BaGa2O4 (P63, hexagonal) by r2SCAN -> formation energy -2.45 eV per atom
CsGeTaS5 (P-1, triclinic) by r2SCAN+rVV10 -> volume 25.9 Å³ per atom
Mg2CoAl8 (P4/mmm, tetragonal) by r2SCAN -> root-mean-square Fermi velocity 8.36 10⁵ m/s, plasma frequency along a 6.29 eV, plasma frequency along b 6.29 eV, plasma frequency along c 4.89 eV
Pd5Ga3 (Pbam) by r2SCAN -> shear modulus 41 GPa, Young's modulus 113 GPa
InGeSe (R-3m, rhombohedral) by r2SCAN's bands fitted to HSE06's (with spin-orbit coupling) -> band gap of the bands used, in HSE06 with spin-orbit coupling 0.71 eV
Hf2Pt3 (I4/mmm, tetragonal) by r2SCAN -> bulk modulus 201 GPa
CuMg2InS4 (I-42m, tetragonal) by r2SCAN+rVV10 -> density 3.40 g/cm³, energy above competing phases 44 meV/atom, cohesive energy 3.96 eV/atom
DyTaN2 (Pnma), (110) surface by r2SCAN -> surface energy 1.86 J/m²
Suzuki-type Na6MgCl8 by r2SCAN -> magnetic moment 0.00 μB per atom
ordered ZnTe0.5Se0.5 (P-4m2, tetragonal) by DD-RSH-CAM with spin-orbit coupling -> calculated band gap 2.18 eV; vs measured: ZnTe0.5Se0.5 (alloy, F-43m): band gap 2.12 eV
ScTiN2 (R-3m, rhombohedral), spin-orbit: if heavy by r2SCAN -> phonon-limited resistivity at 300 K along the best direction in r2SCAN, with any correction for spin-orbit coupling 14.61 μΩ cm, ratio of the highest to the lowest resistivity by direction in r2SCAN, with any correction for spin-orbit coupling 1.07, phonon-limited resistivity at 77 K by Ziman's formula in r2SCAN, with any correction for spin-orbit coupling 0.74 μΩ cm, rise of the phonon-limited resistivity with temperature at 300 K in r2SCAN, with any correction for spin-orbit coupling 0.489 % per K, Drude lifetime of the electrons at 300 K in r2SCAN, with any correction for spin-orbit coupling 9.7 fs, plasma energy in r2SCAN, with any correction for spin-orbit coupling 5.74 eV
Sr2RhC2 (P-3m1) by r2SCAN -> density 4.79 g/cm³, energy above competing phases -56 meV/atom, cohesive energy 5.14 eV/atom, states at Fermi level 0.56 per eV per atom
SrLa2Co (R3m), (0001) surface by r2SCAN -> surface energy 0.34 J/m²
Bi3O2S3 (I4/mmm, tetragonal), gap: G0W0, wavelength: 248, period: 100, width: 30, height: 150 by Meep, on r2SCAN+rVV10 with the gap of G₀W₀@r2SCAN -> wire-grid extinction ratio at 248 nm 43.3 dB, wire-grid transmittance at 248 nm 39 %
YSc3S6(10-2) surface (P21/m, monoclinic) by r2SCAN+rVV10 -> surface energy 0.89 J/m²
Sr3PdP4 (Immm) by r2SCAN -> density 4.16 g/cm³, energy above competing phases 37 meV/atom, states at Fermi level 0.19 per eV per atom
Hf2ZrO (Cmmm, orthorhombic) by phonons alone in r2SCAN, at 300 K -> mean free path of electrons at 300 K 7.3 nm
HgIn2O4 (Fd-3m), wavelength: 610, thickness: 2000, diameter: 50, bias: 3, gap: HSE06, bands: semilocal, hole mobility: 20 by AMSET (on r2SCAN's bands) (remark: with an input set by hand) -> mobility of electrons in the photodiode 293.3 cm²/(V s)
NdGaSb2(114) surface (I-42d, tetragonal) by r2SCAN+rVV10 -> surface energy 0.86 J/m²
C40 TaSi2 (P6422), (22-43) surface by r2SCAN+rVV10 -> surface energy 2.50 J/m²
ordered Cd0.2Zn0.8O (P3m1, trigonal) by Boltzmann equation in the hybrid HSE06 -> share of the lattice thermal conductivity that is tunnelling between modes at 300 K by the Boltzmann equation in HSE06 2.09 %, ratio of the best direction's lattice thermal conductivity to the worst's at 300 K by the Boltzmann equation in HSE06 2.45, lattice thermal conductivity in its worst direction at 300 K by the Boltzmann equation in HSE06 7.85 W/(m K), mean width of the phonons, as a share of their frequency, at 300 K by the Boltzmann equation in HSE06 1.15 %, mean lattice thermal conductivity in HSE06 at 300 K 15.4 W/(m K)
ScPt2 (Fd-3m, cubic) by r2SCAN -> volume 17.4 Å³ per atom
TaNiAl (Amm2), (213) surface by r2SCAN -> surface energy 2.52 J/m²
CaCoTi(AsO4)3 (R3c, rhombohedral) by r2SCAN+U -> formation energy -1.96 eV per atom
Zn2PN3 (Cmc21, orthorhombic) by HSE06 with spin-orbit coupling -> spin splitting at the conduction edge in HSE06 0.000 meV, band gap with spin-orbit coupling in HSE06 4.06 eV, spin splitting at the valence edge in HSE06 2 meV, linear coefficient of the conduction edge's spin splitting in HSE06 0.00 eV Å, excess of the least direct gap over the band gap with spin-orbit coupling in HSE06 0.79 eV, valley splitting of the valence edge in HSE06 2 meV; vs measured: optical gap 3.7 eV (at an unstated temperature, by diffuse reflectance spectroscopy, on a powder)
In4As3Se(102) surface (I-42m, tetragonal) by r2SCAN+rVV10 -> surface energy 0.51 J/m²
Li4Zn(AsO4)2 (P21/c) by r2SCAN+U -> density 3.52 g/cm³, energy above competing phases 10 meV/atom
BaVTeO6 (P-31c, trigonal) by r2SCAN+rVV10 -> volume 14.7 Å³ per atom
MgIn2SnAs4 (I-42m, tetragonal) by phonons at Γ and the response to a field (r2SCAN+rVV10) -> static permittivity, as AMSET was given it 13.6, polar phonon's effective energy 28 meV
Cd3BeS4 (P-43m, cubic), carriers: holes by a model fitted to full electron-phonon transport (PBEsol, on bands fitted to HSE06's, with spin-orbit coupling) -> best power factor with holes, as a mean over directions, by a model fitted to full matrix elements 20 μW/(cm K²)
calcite-type FeBO3 (R-3c, rhombohedral) by r2SCAN+rVV10 -> largest atomic moment 3.93 μB, magnetisation 0.00 T, lead of parallel spins over the best other order -170 meV per magnetic atom; vs measured: ordered moment 4.7 μB (for Fe, 77 K), saturation magnetisation 0.0115 T (300 K, weak net magnetisation of antiferromagnet)
LiCuO (I4/mmm), temperature: 300, carriers: holes, doping: 19 by r2SCAN's bands with HSE06's correction to the gap (with spin-orbit coupling) -> calculated band gap with spin-orbit coupling 2.42 eV